First-principles data

Compound & Space group & Case & Method & V/N [Å3/atom] & measured \\
\hline
monoclinic NbTa₃P₄ (niobium tantalum phosphide) & Pm & - & GGA-PBEsol & 15.8 & - \\
rhombohedral TiIrO₃ (titanium iridium oxide) & R3c & - & DFT-LDA & 10.3 & - \\
trigonal Sr₂TiNbSe₆ (strontium titanium niobium selenide) & P3̄m1 & - & GGA-PBEsol & 24.0 & - \\
orthorhombic Al₃Ga₅N₈ (aluminum gallium nitride) & Pmm2 & - & DFT-LDA & 12.0 & - \\
1T-hafnium(IV) sulfide & - & -2% biaxial strain in the (0001) plane & PBE+D3(BJ) & 20.8 & - \\
hexagonal FH₂La & P6/mmm & +0.8% uniaxial strain along [11-20] & DFT-LDA & 16.8 & - \\
cubic K₂LiGaH₆ (potassium lithium gallium hydride) & Fm3̄m & at 3 GPa & PET-OMAD-S (machine-learned potential) & 10.5 & - \\
ScNi6Bi2 & P3m1 & - & GGA-PBE & 14.9 & - \\
SnGe7 & Amm2 & -2% uniaxial strain along [100] & GGA-PBEsol & 24.1 & - \\
Ti3Sn & Cmcm & -1% biaxial strain in the (010) plane & MACE-MPA-0 (machine-learned potential) & 17.8 & - \\
rhombohedral AlGa₃O₆ (aluminum gallium oxide) & R3 & +2% biaxial strain in the (0001) plane & PET-OMAD-S (machine-learned potential) & 9.7 & - \\
trigonal C₄Ge₄PbSi₇ & P3m1 & at 5 GPa & GFN1-xTB (tight binding) & 16.0 & - \\
B1 tantalum(IV) carbide & - & - & GGA-PBEsol & 11.0 & volume 11.04 Å³/atom (diffraction) \\
GaBAsSb & Pmm2 & - & GGA-PBE & 21.1 & - \\
MgHgO2 & Cm & - & PET-OMat-S (machine-learned potential) & 15.0 & - \\
trigonal S₂Se₂SnW & P3m1 & - & rVV10 & 22.6 & - \\